Calculated properties

1. cubic SnCuHf (space group F$\bar{4}$3m): HISS+SOC volume 19.4 Å³ per atom
2. tetragonal GaAuMg$_{6}$ (space group I4/mmm): DFT-PBEsol volume 19.9 Å³ per atom
3. monoclinic Zn$_{3}$Mg$_{3}$S$_{2}$Se$_{4}$ (space group Cm), -1% uniaxial deformation along [010]: DFT-PBEsol volume 23.0 Å³ per atom
4. LiMgH3 (space group R3c): MACE-MPA-0 (machine-learned potential) volume 9.6 Å³ per atom
5. Cu3Au-type Ir$_{3}$Zr: rMS-RPBEl volume 15.3 Å³ per atom [observed: volume = 15.29 Å³/atom (diffraction)]
6. Y2CBr2 (space group R-3m): rVV10 volume 24.0 Å³ per atom
7. tetragonal rhodium monoboride (space group I4$_{1}$md): BEEF-vdW volume 10.5 Å³ per atom
8. hexagonal ordered Ti$_{0.75}$Zr$_{0.25}$C (space group P$\bar{6}$m2): PET-MAD-S 1.6 (machine-learned potential) volume 10.8 Å³ per atom
9. RbLiCdS2 (space group I-4m2): DFT-PBEsol volume 23.6 Å³ per atom
10. tetragonal ZnCdMg$_{2}$O$_{4}$ (space group P$\bar{4}$m2): MACE-MPA-0 (machine-learned potential) volume 13.3 Å³ per atom
11. monoclinic AlGaInPTe$_{3}$ (space group Cm): DFT-HSE06 volume 29.6 Å³ per atom
12. monoclinic ordered AlTe$_{0.5}$Se$_{0.5}$ (space group C2): DFT (LDA) volume 21.7 Å³ per atom
13. Ga3AlSb4 (space group P-4m2): DFT-PBEsol volume 28.7 Å³ per atom
14. hexagonal rhodium monophosphide (space group P6$_{3}$/mmc): r2SCAN+SOC volume 14.4 Å³ per atom
15. rhombohedral Zn$_{5}$CdS$_{6}$ (space group R3m): PET-OMat-S+D3(BJ) (machine-learned potential) volume 20.3 Å³ per atom
16. trigonal VTa$_{2}$C$_{3}$ (space group P$\bar{3}$m1): DFT-r2SCAN volume 10.4 Å³ per atom